DFT results

r²SCAN run on HgZnS2 (P3m1) finished: unit-cell edge length a = 3.970 Å, cell length c = 6.637 Å
PBEsol run on cubic palladium diselenide (PdSe2) (Pa-3, no. 205) finished: unit-cell edge length a = 6.153 Å, D_calc = 7.538 g/cm³, nearest-neighbor distance averaged over all atoms = 2.492 Å, minimum atomic pair distance r_min = 2.453 Å; vs experiment: PdSe2 (distorted pyrite-type orthorhombic, Pbca): density 6.77 g/cm³
PBEsol run on Li5TiNAs2 (P4/mmm) finished: unit-cell edge length a = 5.496 Å, cell length c = 3.987 Å
LDA run on rhombohedral YTaC2 (R-3m, no. 166) finished: unit-cell edge length a = 3.249 Å, cell length c = 16.53 Å, D_calc = 9.692 g/cm³, nearest-neighbor distance averaged over all atoms = 2.278 Å, minimum atomic pair distance r_min = 2.225 Å
PBEsol run on GeSiC2 (R3m) finished: unit-cell edge length a = 3.155 Å, cell length c = 15.46 Å
PBEsol run on rhombohedral Hf3ZrCN3 (R3m, no. 160), Se_C, 1 in 4 finished: unit-cell edge length a = 3.254 Å, cell length c = 31.70 Å, average distance from the impurity site to the 6 nearest atoms = 2.493 Å, change in average atomic volume = 3.406 %
PBE run on C15 TaCo2 (Fd-3m, no. 227) finished: unit-cell edge length a = 6.725 Å; vs experiment: a = 6.72 Å (β, C15 Cu2Mg type, high-temperature phase)
r²SCAN run on In3As2Sb (P3m1), Ge substituting for Sb, 1 in 4 finished: unit-cell edge length a = 4.380 Å, cell length c = 10.88 Å, average distance from the impurity site to the 4 nearest atoms = 2.623 Å, change in average atomic volume = -1.912 %
PBEsol run on MnSb (P63/mmc) finished: unit-cell edge length a = 3.990 Å, cell length c = 5.463 Å; vs experiment: a = 4.14 Å (hexagonal, X-ray diffraction)
PBE+D3(BJ) run on 2H-WS2 (P63/mmc), Ga substituting for W, under +4.5% of biaxial strain in the (0001) plane, 1 in 8 finished: unit-cell edge length a = 3.296 Å, cell length c = 11.88 Å, average distance from the impurity site to the 6 nearest atoms = 2.483 Å, change in average atomic volume = -0.649 %
PBEsol run on tetragonal LaYB4C4 (P4/m, no. 83) finished: unit-cell edge length a = 5.362 Å, cell length c = 3.714 Å
PBE run on rhombohedral manganous oxide (MnO) (R-3m, no. 166), N_O, under +4.5% of biaxial strain in the (0001) plane, 1 in 16 finished: unit-cell edge length a = 3.327 Å, cell length c = 7.059 Å, average distance from the impurity site to the 6 nearest atoms = 2.147 Å, change in average atomic volume = -0.675 %
PBE run on ordered GaTe0.5Se0.5, 2D sheet finished: unit-cell edge length a = 3.980 Å, nearest-neighbor distance averaged over all atoms = 2.540 Å, thickness t measured between outermost atomic centres = 4.922 Å, average distance d_avg from Te to the 3 nearest atoms = 2.660 Å
r²SCAN run on B2 ScRh (Pm-3m, no. 221) finished: unit-cell edge length a = 3.209 Å, D_calc = 7.432 g/cm³, nearest-neighbor distance averaged over all atoms = 2.779 Å, minimum atomic pair distance r_min = 2.779 Å; vs experiment: a = 3.204 Å (diffraction)
PBEsol run on rhombohedral ZrTa6C7 (R-3m, no. 166), Mo_Ta (site 1 of 3), 5.56% Mo finished: unit-cell edge length a = 3.157 Å, cell length c = 54.13 Å, average distance from the impurity site to the 6 nearest atoms = 2.225 Å, change in average atomic volume = -0.330 %
PBE run on InGaAl2Sb4 (P1), Sn substituting for Al (site 2 of 2), 1 in 8 finished: unit-cell edge length a = 4.495 Å, unit-cell edge length b = 7.823 Å, cell length c = 7.800 Å, average distance from the impurity site to the 4 nearest atoms = 2.892 Å, change in average atomic volume = 2.462 %